compound, symmetry, case, method, ionization potential (IP) [eV], measured
Ge2SeTe, #8, "(010) surface, film thickness 10.1 Å", WC, 4.91, -
AlScN2, #160, "(11-20) surface, film thickness 6.6 Å", BLYP, 4.06, -
SnS2, -, "neutral Vac_S defect in a sheet, 36-atom simulation cell", DFT (PBEsol), 5.88, -
LaOBiTe2, P4/nmm, "(110) surface, 8.5 Å film", r2SCAN meta-GGA, 4.54, -
SnZrS4, #12, "2D sheet, 1-layer", PBE+D3(BJ), 6.54, -
GaAl2As3, -, "(100) film, about 10 Å thick ({110} on the underlying cubic axes), with Sb for the outermost As", r2SCAN meta-GGA, 4.88, -
In2TeSe, -, 2D sheet, PBE+D3(BJ), 5.21, -
tetragonal SiS2, #122, "(110) surface, film thickness 12.0 Å", DFT (PBE), 6.77, -
4H-SiC, P63mc, "(10-10) surface, 10.7 Å film, hydrogen-capped", DFT (PBE), 4.98, -
AlGa5As6, #8, "(010) surface, film thickness 6.1 Å", HSE06@PBE, 5.48, -
NaCl-type SrS, -, "(001) surface, film thickness 14.9 Å", HSE06@PBE, 5.26, -
chalcopyrite CuInSe2, I-42d, "(110) surface, 4.2 Å film", DFT (PBE), 5.26, "CuInSe2 (I-42d): ionisation energy 5.65 eV (single crystal, (011) face, photoelectron spectroscopy)"
rock-salt CaSe, Fm-3m, "(001) surface, 8.8 Å film", HSE06@PBE, 5.34, -
Ge3H, -, "2D sheet, outermost H replaced by Cl", DFT-LDA, 5.94, -
Cs2SnI6, Fm-3m, "(111) surface, 7.0 Å film", DFT (PBE), 5.77, "Cs2SnI6 (Fm-3m): ionisation energy 5.94 eV (powder, 300 K, UPS)"
GaAl5N6, #157, "(10-10) surface, film thickness 4.7 Å", HSE06@PBE, 6.28, -
GaInN2, #156, "(11-20) surface, film thickness 6.7 Å", DFT (PBEsol), 5.54, -
rhombohedral Bi2Se3, -, "2D sheet, 2 ML", DFT-LDA, 5.82, -
Si2GeSn, #160, "(11-20) surface, H-terminated 4.1 Å slab", DFT (PBEsol), 4.99, -
Mg2ZnO3, -, "(10-10) film, about 10 Å thick ({211} on the underlying cubic axes)", PBE+D3, 4.08, -
AlTe, -, sheet, r2SCAN meta-GGA, 5.00, -
InCl, Cmcm, "(001) surface, 11.3 Å film", HSE06@PBE, 5.45, -
α-CdSO4, -, "(100) surface, film thickness 9.8 Å", DFT (PBE), 7.45, -
CaKCO3F, -, "(11-20)-oriented slab, about 8 Å thick, with selenium in place of the outermost oxygen", DFT (PBEsol), 5.08, -